{"compound": "Re3Ga2B2", "space_group": "Cmmm, no. 65", "system": "without spin polarization", "method": "DFT (PBE)", "volume [Å³/atom]": 12}
{"compound": "SrPd2Pt6Te", "space_group": "P6/mmm, no. 191", "method": "r2SCAN meta-GGA", "volume [Å³/atom]": 18}
{"compound": "LuScAs", "space_group": "P4/nmm, no. 129", "method": "DFT (PBE)", "volume [Å³/atom]": 21}
{"compound": "Rb2HgPtF6", "space_group": "Fm-3m, no. 225", "method": "r2SCAN meta-GGA", "volume [Å³/atom]": 21}
{"compound": "BiO2", "space_group": "C2/c", "method": "DFT (PBE)", "volume [Å³/atom]": 16, "experimental value": "volume = 13.98 Å³/atom (diffraction)"}
{"compound": "NiTi2N2", "space_group": "I4/mmm", "method": "r2SCAN meta-GGA", "volume [Å³/atom]": 10}
{"compound": "NiZr2S4", "space_group": "Cm, no. 8", "method": "r²SCAN+rVV10", "volume [Å³/atom]": 19}
{"compound": "FeNiSb2", "space_group": "Pmma, no. 51", "method": "r2SCAN meta-GGA", "volume [Å³/atom]": 18}
{"compound": "LuYCl6", "space_group": "C2", "method": "DFT (PBE)", "volume [Å³/atom]": 35}
{"compound": "CeGdAs", "space_group": "I4/mmm", "method": "r2SCAN meta-GGA", "volume [Å³/atom]": 25}
{"compound": "NaZnAuO2", "space_group": "P4/nmm, no. 129", "method": "HSE06 hybrid DFT", "volume [Å³/atom]": 17}
{"compound": "Ru3Ga2Ge3", "space_group": "P-1", "method": "r2SCAN meta-GGA", "volume [Å³/atom]": 15}
{"compound": "Ra2PbO4", "space_group": "Pnma, no. 62", "method": "r2SCAN meta-GGA", "volume [Å³/atom]": 21}
{"compound": "GaZrTe", "space_group": "P-3m1, no. 164", "method": "r²SCAN+rVV10", "volume [Å³/atom]": 24}
{"compound": "Tl3BaInTe3", "space_group": "Fmm2, no. 42", "method": "r²SCAN+rVV10", "volume [Å³/atom]": 35}
{"compound": "PtO2", "space_group": "P-3m1, no. 164", "system": "without spin polarization", "method": "DFT (PBE)", "volume [Å³/atom]": 15}
{"compound": "Fe2CrCl6", "space_group": "Pnnm, no. 58", "method": "r²SCAN+U", "volume [Å³/atom]": 22}
{"compound": "Co2H", "space_group": "Pnnm, no. 58", "method": "r2SCAN meta-GGA", "volume [Å³/atom]": 8}
{"compound": "Na2W4O13", "space_group": "Fmm2, no. 42", "method": "r²SCAN+U", "volume [Å³/atom]": 13}
{"compound": "EuZr(BO3)2", "space_group": "P6_3/m, no. 176", "method": "r2SCAN meta-GGA", "volume [Å³/atom]": 12}
{"compound": "BaNi2Sn2", "space_group": "P4/nmm, no. 129", "system": "without spin polarization", "method": "r2SCAN meta-GGA", "volume [Å³/atom]": 22}
{"compound": "PH3", "space_group": "Pnma, no. 62", "method": "r²SCAN+D4", "volume [Å³/atom]": 14}
{"compound": "TaW2C3", "space_group": "P6_3/mmc, no. 194", "method": "r2SCAN meta-GGA", "volume [Å³/atom]": 11}
{"compound": "YZnGa", "space_group": "P63/mmc", "method": "r2SCAN meta-GGA", "volume [Å³/atom]": 20}
{"compound": "α-PbO2-type SiO2", "method": "r²SCAN0", "volume [Å³/atom]": 7, "experimental value": "SiO2 (P3221): volume = 13.03 Å³/atom (diffraction)"}
{"compound": "Co3Si", "space_group": "P63/mmc", "method": "DFT (PBEsol)", "volume [Å³/atom]": 10}
{"compound": "KPt3CuAg", "space_group": "P6/mmm", "method": "r2SCAN meta-GGA", "volume [Å³/atom]": 18}
{"compound": "TbLu3C2F2", "space_group": "R3m, no. 160", "method": "r2SCAN meta-GGA", "volume [Å³/atom]": 17}
{"compound": "GdPd6Pb", "space_group": "Fm-3m, no. 225", "method": "r2SCAN meta-GGA", "volume [Å³/atom]": 17}
{"compound": "ScNiInAl4", "space_group": "P4/mmm, no. 123", "method": "r2SCAN meta-GGA", "volume [Å³/atom]": 17}
{"compound": "KH4Cl5", "space_group": "I4_1/a, no. 88", "method": "r2SCAN meta-GGA", "volume [Å³/atom]": 25}
{"compound": "Tl3SbS3", "space_group": "R3m", "method": "r²SCAN+rVV10", "volume [Å³/atom]": 28}